Computed values

MgSb₂ (I4/mcm); r2SCAN; atomic volume 25 Å3/atom
Ag₄Sc (I4/m); PET-OMAD-S (machine-learned potential); atomic volume 17 Å3/atom; vs lab value: volume 17.58 Å³/atom (diffraction)
Li₂HCl (P4/mmm); PET-OMAD-S (machine-learned potential); atomic volume 13 Å3/atom
ordered AlP₀.₅Sb₀.₅ (P4̄m2), +1.2% axial strain in the [110] direction; LDA; atomic volume 24 Å3/atom